First-principles data

formula & space group & system & lab value & functional & result \\
\hline
W2RuNi & P4/mmm & - & - & r2SCAN meta-GGA & unit cell dimension a 3.814 angstrom; c 3.819 angstrom \\
LaY2Pd9 & P4/mmm, No. 123 & point defect Lu_Y, site fraction 1/4 & - & r2SCAN meta-GGA & unit cell dimension a 4.127 angstrom; c 12.34 angstrom; average distance from the impurity site to the 12 nearest atoms 2.883 angstrom; per-atom volume change ΔV/V0 -0.531 % \\
Co2PtNi9 & P4/mmm, No. 123 & - & - & DFT (PBEsol) & unit cell dimension a 3.518 angstrom; c 10.50 angstrom \\
Ag4Cu5 & P3m1, No. 156 & point defect Au_Ag (site 3 of 4), with 25% gold & - & r2SCAN meta-GGA & unit cell dimension a 2.767 angstrom; c 19.45 angstrom; average distance from the impurity site to the 12 nearest atoms 2.742 angstrom; per-atom volume change ΔV/V0 0.626 % \\
Mg3BN3 & P6_3/mmc, No. 194 & point defect Pd_B, site fraction 1/8 & - & r2SCAN meta-GGA & unit cell dimension a 3.548 angstrom; c 16.14 angstrom; average distance from the impurity site to the 2 nearest atoms 1.865 angstrom; per-atom volume change ΔV/V0 1.591 % \\
BaSr2Ag6 & P6/mmm, No. 191 & - & - & r2SCAN meta-GGA & unit cell dimension a 8.306 angstrom; c 4.168 angstrom \\
Au2Ag7 & P-31m, No. 162 & point defect In_Ag (next to 10 Ag and 2 Au), site fraction 1/21 & - & r2SCAN meta-GGA & unit cell dimension a 5.047 angstrom; c 7.131 angstrom; average distance from the impurity site to the 12 nearest atoms 2.929 angstrom; per-atom volume change ΔV/V0 1.060 % \\
MgCdZn2Te4 & P3m1, No. 156 & - & - & HSE06 hybrid DFT & unit cell dimension a 4.460 angstrom; c 14.74 angstrom; mass per unit volume 5.086 g/cm3; average distance from each atom to its closest neighbor 2.718 angstrom; minimum nearest-neighbour distance 2.666 angstrom \\
La8Sn5Te & I-4, No. 82 & - & - & r2SCAN meta-GGA & unit cell dimension a 9.811 angstrom; c 9.810 angstrom \\
La6BiSb3Te2 & P-1, No. 2 & point defect Ba_La (next to 1 Bi, 3 Sb and 2 Te), site fraction 1/18 & - & r2SCAN meta-GGA & unit cell dimension a 4.656 angstrom; b 9.316 angstrom; c 10.42 angstrom; average distance from the impurity site to the 6 nearest atoms 3.400 angstrom; per-atom volume change ΔV/V0 1.338 % \\
LiOsF6 & R-3 & - & a = 5.106, c = 13.611 Å (299 K, synchrotron powder XRD) & r2SCAN meta-GGA & unit cell dimension a 5.053 angstrom; c 13.58 angstrom \\
ZrTiF6 & R-3m, No. 166 & - & - & DFT (PBEsol) & unit cell dimension a 5.742 angstrom; c 14.06 angstrom \\
NbV2Cr & C2/m, No. 12 & - & - & DFT (PBEsol) & unit cell dimension a 5.273 angstrom; b 8.493 angstrom; c 2.986 angstrom; mass per unit volume 7.489 g/cm3; average distance from each atom to its closest neighbor 2.530 angstrom; average nearest-neighbor distance around V (CN = 14) 2.786 angstrom \\
Ca2Pt3PdGe4 & P-4m2 & - & - & r2SCAN meta-GGA & unit cell dimension a 4.349 angstrom; c 9.946 angstrom \\
SrAl4O7 & C2/c, No. 15 & point defect Sc_Al (site 2 of 2), site fraction 1/8 & - & HSE06 hybrid DFT & unit cell dimension a 13.24 angstrom; b 9.128 angstrom; c 5.590 angstrom; average distance from the impurity site to the 4 nearest atoms 1.950 angstrom; per-atom volume change ΔV/V0 3.259 % \\
Mn2Ge & P6_3/mmc, No. 194 & point defect Fe_Ge, site fraction 1/12 & - & r2SCAN meta-GGA & unit cell dimension a 4.262 angstrom; c 5.289 angstrom; average distance from the impurity site to the 11 nearest atoms 2.669 angstrom; per-atom volume change ΔV/V0 1.123 % \\
Ca5Ga & P4/mmm, No. 123 & - & - & r2SCAN meta-GGA & unit cell dimension a 3.787 angstrom; c 15.26 angstrom; mass per unit volume 2.050 g/cm3; average distance from each atom to its closest neighbor 3.490 angstrom; minimum nearest-neighbour distance 3.193 angstrom \\
La2CuZn4Ga3 & C222 & - & - & r2SCAN meta-GGA & unit cell dimension a 6.056 angstrom; b 6.073 angstrom; c 10.42 angstrom \\
Ge7Si9 & Cm, No. 8 & point defect P_Si (site 7 of 9), with 11.1% phosphorus & - & r2SCAN meta-GGA & unit cell dimension a 12.88 angstrom; b 3.940 angstrom; c 13.47 angstrom; average distance from the impurity site to the 4 nearest atoms 2.375 angstrom; per-atom volume change ΔV/V0 -0.730 % \\
LaIn2Sn & P4/mmm, No. 123 & point defect Cd_In, site fraction 1/16 & - & r2SCAN meta-GGA & unit cell dimension a 4.710 angstrom; c 4.917 angstrom; average distance from the impurity site to the 12 nearest atoms 3.364 angstrom; per-atom volume change ΔV/V0 -0.179 % \\
In5AlP2As4 & P3m1, No. 156 & point defect Te_P (next to 3 Al and 1 In), site fraction 1/8 & - & r2SCAN meta-GGA & unit cell dimension a 4.247 angstrom; c 20.84 angstrom; average distance from the impurity site to the 4 nearest atoms 2.838 angstrom; per-atom volume change ΔV/V0 1.962 % \\
Ba2La2ZnW2O12 & R-3, No. 148 & point defect Nb_W, site fraction 1/4 & - & r2SCAN meta-GGA & unit cell dimension a 5.704 angstrom; c 27.51 angstrom; average distance from the impurity site to the 6 nearest atoms 2.000 angstrom; per-atom volume change ΔV/V0 0.378 % \\
Sr2Cu3O5 & Cmmm, No. 65 & point defect Ca_Sr, site fraction 1/8 & - & r2SCAN meta-GGA & unit cell dimension a 3.900 angstrom; b 19.35 angstrom; c 3.439 angstrom; average distance from the impurity site to the 8 nearest atoms 2.537 angstrom; per-atom volume change ΔV/V0 -1.329 % \\
BaNbP2O8 & P-3m1, No. 164 & - & - & r2SCAN meta-GGA & unit cell dimension a 5.250 angstrom; c 7.425 angstrom \\
In7SnAs5Sb & P1 & far pair & - & r2SCAN meta-GGA & unit cell dimension a 8.659 angstrom; b 10.00 angstrom; c 11.69 angstrom; shortest Sn–Sn distance 6.105 angstrom \\
Sc6IrAg5 & Immm, No. 71 & - & - & r2SCAN meta-GGA & unit cell dimension a 4.761 angstrom; b 6.797 angstrom; c 14.32 angstrom \\
GaAl4PAs4 & Cm, No. 8 & point defect Ge_As (next to 3 Al and 1 Ga), site fraction 1/20 & - & r2SCAN meta-GGA & unit cell dimension a 6.889 angstrom; b 19.97 angstrom; c 3.975 angstrom; average distance from the impurity site to the 4 nearest atoms 2.438 angstrom; per-atom volume change ΔV/V0 0.212 % \\
TaNb2B4 & Immm & - & - & r2SCAN meta-GGA & unit cell dimension a 3.140 angstrom; b 3.296 angstrom; c 14.08 angstrom; mass per unit volume 9.347 g/cm3; average distance from each atom to its closest neighbor 2.067 angstrom; average nearest-neighbor distance around Ta (CN = 12) 2.460 angstrom \\
ScInN2 & C2/c & - & - & r2SCAN meta-GGA & unit cell dimension a 11.23 angstrom; b 6.464 angstrom; c 5.610 angstrom \\
LaAgCuGe2 & I-4m2, No. 119 & - & - & r2SCAN meta-GGA & unit cell dimension a 4.299 angstrom; c 10.59 angstrom \\
Ca4Al2N & I4_1/amd, No. 141 & - & - & r2SCAN meta-GGA & unit cell dimension a 4.829 angstrom; c 28.69 angstrom; mass per unit volume 2.266 g/cm3; average distance from each atom to its closest neighbor 2.546 angstrom; minimum nearest-neighbour distance 2.349 angstrom \\
Y2Ni2O7 & Fd-3m & S substituting for O (next to 2 Ni), 1 in 28 & - & r2SCAN meta-GGA & unit cell dimension a 10.00 angstrom; average distance from the impurity site to the 2 nearest atoms 1.525 angstrom; per-atom volume change ΔV/V0 6.103 % \\